- AlCuF6 in R-3, No. 148: PBEsol (remark: without LO-TO splitting) highest Γ-point phonon frequency 603 cm⁻¹
- SnGeSiO6 in P312, No. 149: HSE06 bulk modulus 252 GPa
- Zr4CN in Cmmm, No. 65, biaxially strained by -1% in the (010) plane: r2SCAN largest Zr–ligand distance in the first coordination shell 2.300 Å, strain perpendicular to the (010) plane 0.616 %
- Cs3F2Cl in P-3m1: WC (remark: without LO-TO splitting) highest Γ-point phonon frequency 208 cm⁻¹
- AlSr3O in Pm-3m, No. 221, constrained to the Sr3InO lattice: LDA calculated Eg 0.00 eV
- Ta3W in Cmmm, No. 65: HSE06 frequency of the lowest Γ-point optical mode (negative values denote imaginary frequencies) 66.59 cm⁻¹
- Sn3Pb5O12 in P1, +0.5% biaxial strain in the (001) plane: PBEsol E(ε) − E(0) 0.391 meV per atom, direction-averaged in-plane stress σip (positive for tension) 0.846 GPa
- Sc2Te3 (scandium sesquitelluride) in R-3c, No. 167: PBEsol E_f -1.19 eV per atom
- K2PdH6 in Fm-3m: LDA static dielectric constant κ 5.8
- Al6TaCu in P4/mmm, No. 123: HSE06 calculated Eg 0.00 eV
- 2H-indium(III) arsenide, under uniaxial strain of +2% in the [11-20] direction, other dimensions fixed: r²SCAN+D3(BJ)-ATM+SOC calculated Eg 0.00 eV [measured: InAs (wurtzite, P63mc): band gap 0.48 eV (nanostructure, 10 K, polarized photocurrent spectroscopy)]
- Li4CuBr5 in R3m: r²SCAN+D4 calculated smallest valence-to-conduction band gap at the same k-point 2.070 eV